Simulation summary

r2SCAN predicts that W6Cu7 intermetallic (space group R-3m) has an average volume per atom of 13.2 Å³ per atom.

PBEsol predicts that Rb2NaCoH6 (space group P-3m1) has a G_H of 9.32 GPa, a Young's modulus E in the Hill approximation of 22.83 GPa, an elastic constant C11 of 31.15 GPa, an elastic constant C12 of 9.61 GPa and an elastic constant C13 of -1.28 GPa.

r2SCAN gives Fe5CoPd2Ni2 (space group P4/mmm) (-2% biaxial strain in the (001) plane) (remark: doubtful) a strain energy of 5.294 meV per atom.

LDA gives C48H20I4 (space group P-1) an average volume per atom of 11.2 Å³ per atom.

AM05 predicts that Ir3Zn4 intermetallic (space group R-3m) has a near-Fermi-level density of states (DOS, window half-width ≈ 0.2 eV) of 0.682 states/eV per atom.

r2SCAN predicts that Hg3GeS2Se2 (space group Cmmm) (on the lattice of Pb3GeS2Se2) has an average distance from each atom to its closest neighbor of 2.882 Å and a mean Hg-site bond distance (CN = 6) of 3.015 Å.

r2SCAN predicts that Ge3STe2 (space group Cm) has a m_h* (harmonic average over directions) of 0.257 m_0, a G_H of 17.11 GPa, a Young's modulus E in the Hill approximation of 43.29 GPa, a polycrystalline Poisson's ratio ν (Hill average) of 0.265 and a polycrystalline longitudinal sound velocity of 3.153 km/s.

HISS predicts that Ba2Li6In intermetallic (space group P-3m1) has a theoretical bandgap energy of 0.00 eV.

r2SCAN gives InGaAl4Sb4P2 (space group Cm) a median ħω of optical transitions of 4.040 eV.

As measured, unstrained MnGaGe (P4/nmm) has a net moment of 0.553 μB/atom (at 4.2 K, from the saturation magnetisation). rSCAN predicts that the manganese gallium germanide MnGaGe (space group P4/nmm) (+3.6% biaxial strain in the (001) plane, other dimensions held) has a net magnetization of 1.04 μ_B/atom.

mBJ gives Cu2NbVO6 (space group R3) (-1.5% uniaxial strain along [0001]) a theoretical bandgap energy of 0.61 eV.

r2SCAN predicts that LaCrCl2F4 (space group I4/mmm) (spins alternating (001) planes) has a theoretical bandgap energy of 2.65 eV.

HSE06 gives the barium copper bismuth sulfide BaCuBiS3 (space group P2_1/m) a theoretical bandgap energy of 1.88 eV.

BEEF-vdW predicts that Mn3Pt7 intermetallic (space group C2/m) (no spin) (remark: doubtful: it includes the strain energy of another functional's geometry) has an energy relative to the FM-initialized state of 1252 meV per Mn atom.

HSE06 gives the yttrium rhodium gallium germanide YRh2GaGe (space group P4/nmm) (remark: doubtful: it includes the strain energy of another functional's geometry) a formation energy from the elements of -1.06 eV per atom.

r2SCAN gives Ta3BC3 (space group Imm2) an average volume per atom of 10.5 Å³ per atom.